When Y4N2O3 (space group C2/m, monoclinic) is calculated with MACE-MPA-0 (machine-learned potential), the lowest zone-center optical phonon frequency (negative if imaginary) is 93.91 cm-1. We ran HSE06+D3 on AlS (space group Fmm2, orthorhombic) and found that its average volume per atom is 22.2 Å³ per atom. When TaNbWMo (space group F-43m, cubic) is calculated with HSE06 (remark: doubtful: it includes the strain energy of another functional's geometry), the formation enthalpy is -0.11 eV atom⁻¹. When Li2ClBr (space group P-4m2, tetragonal) is calculated with r2SCAN, the lowest zone-center optical phonon frequency (negative if imaginary) is 89.06 cm-1, the average electronic part of the relative permittivity is 2.537, the static refractive index n(0) averaged over directions is 1.593 and the linear birefringence (e-ray index minus o-ray index) is -0.001. When RuIr2 (space group P-3m1, trigonal) is calculated with PET-OMat-S (machine-learned potential), the formation enthalpy is -0.02 eV atom⁻¹. We ran OFR2 on Sn3Ge5 (space group Pmm2, orthorhombic) and found that its formation enthalpy is 0.05 eV atom⁻¹. When NiAu3 (space group P4/mmm, tetragonal) is calculated with EAM (force field), the average volume per atom is 15.5 Å³ per atom. In experiments on NaYSe2 (R-3m), a = 4.118, c = 20.82 Å (NaFeO2 type). When NaYSe2 (space group R-3m, rhombohedral) is calculated with PBEsol, the volumetric mass density is 4.494 g/cm³, the ⟨dNN⟩ is 2.885 angstrom, the a-axis lattice constant is 4.086 angstrom, the lattice constant c is 20.68 angstrom and the ⟨d⟩ from the Y site to its 6 NNs is 2.846 angstrom. We ran r2SCAN on YTaGa (space group P4/nmm, tetragonal) and found that its ρ(300 K) is 24.8 uOhm cm. We ran r2SCAN on YPt2Si2 (space group I4/mmm, tetragonal) (remark: without LO-TO splitting) and found that its highest optical phonon frequency at Γ is 435 cm-1. When Ge (space group Cmcm) is calculated with HSE06, the calculated energy gap is 0.35 eV. When MgHgZn2Se4 (space group P-4m2, tetragonal) (under biaxial strain of -1.5% in the (001) plane) is calculated with PBEsol (remark: without LO-TO splitting), the highest optical phonon frequency at Γ is 322 cm-1. As measured, ZrGeO4 (I41/a) has a volume of 10.41 Å³/atom (diffraction). When ZrGeO4 (space group Pmn21, orthorhombic) is calculated with PBEsol, the average volume per atom is 11.1 Å³ per atom. We ran r2SCAN on Ba2HgAsSb (space group P21/m, monoclinic) and found that its formation enthalpy is -1.04 eV atom⁻¹. When Rh2Ni4In2BC (space group I4/mmm, tetragonal) is calculated with r2SCAN, the calculated energy gap is 0.00 eV. We ran r2SCAN on Ga4BAs5 (space group I-4m2) (-2% uniaxial strain along [100]) and found that its energy difference ΔE with respect to the unstrained lattice is 3.733 meV atom⁻¹ and its σ (uniaxial, tension positive) is -2.920 GPa. We ran r2SCAN on Sc2CuAl3 (space group Cm, monoclinic) (in the Y2CuAl3 lattice) and found that its DOS within ~0.2 eV of EF is 0.667 states/eV per atom, its intraband plasma frequency ωp (isotropic average) is 3.623 eV and its orientation-averaged ρλ product is 14.75 10⁻¹⁶ Ω m². When α-O (at p = 6 GPa) is calculated with LDA, the max. atomic spin moment ms is 0.582 μB. We ran PET-OMAD-S (machine-learned potential) on ZrMoSi (space group Fmmm, orthorhombic) and found that its lowest zone-center optical phonon frequency (negative if imaginary) is 137.3 cm-1. We ran M06-SX on In4AlGaP4Sb2 (space group P1, triclinic) and found that its calculated lowest direct band-gap energy E_dir is 0.887 eV. We ran LDA on Al3P2As (space group Pmn21, orthorhombic) and found that its hole effective mass (harmonic mean over directions) is 0.395 m_e, its G_VRH is 45.23 GPa, its isotropic Young's modulus in the Voigt–Reuss–Hill (VRH) scheme is 115.3 GPa, its Hill-averaged Poisson ratio is 0.275 and its theoretical Vickers hardness (Hv, empirical model) is 6.829 GPa. When Cs2OsO2F4 (space group C2/m) is calculated with PBEsol (remark: without LO-TO splitting), the highest optical phonon frequency at Γ is 927 cm-1. We ran vdW-DF-C09 on W4S6TeSe (space group Cm, monoclinic) and found that its formation enthalpy is -0.96 eV atom⁻¹. We ran LDA on Pb3SnS4 (space group R-3m, rhombohedral) (at p = 4 GPa) (remark: without LO-TO splitting) and found that its highest optical phonon frequency at Γ is 252 cm-1.